Q: What does r2SCAN give for PtAl3 (Cmcm)?
A: The volume is 16.3 Å³ per atom.

Q: What does r2SCAN give for Li₆WP₄ (P6₃mc)?
A: The volume is 17.6 Å³ per atom.

Q: What does r2SCAN give for A15 Mo3Os (Pm-3n)?
A: The volume is 15.3 Å³ per atom.
As measured, it has a volume of 15.33 Å³/atom (diffraction).

Task: estimate the r2SCAN result for Pd₇AuP₂ (I4/mmm).
Answer: volume 15.3 Å³ per atom

Task: estimate the r2SCAN+U result for K₂CuMnCl₆ (I4/mmm).
Answer: volume 24.1 Å³ per atom

Task: estimate the r2SCAN+rVV10 result for C₉H₉N₃O₂ (P1̄).
Answer: volume 8.9 Å³ per atom
Experiment gives it a volume of 9.67 Å³/atom (294 K, diffraction).

Q: What does r2SCAN+rVV10 give for Na₂AgCdBr₆ (P1)?
A: The volume is 28.1 Å³ per atom.

Task: estimate the r2SCAN result for SrSn₃ (P4mm).
Answer: volume 30.0 Å³ per atom

Q: What does r2SCAN give for Sr3Ga2Al2 (C2/m)?
A: The volume is 29.9 Å³ per atom.

Q: What does r2SCAN give for LiYMo₂O₈ (P1̄)?
A: The volume is 13.0 Å³ per atom.
Experimentally, LiYMo2O8 (P-1) has a volume of 13.00 Å³/atom (diffraction).

Q: What does r2SCAN+rVV10 give for GeSeCl₂ (Pnna)?
A: The volume is 28.6 Å³ per atom.

Q: What does r2SCAN+rVV10 give for RbNa₂BiI₆ (R3)?
A: The volume is 42.0 Å³ per atom.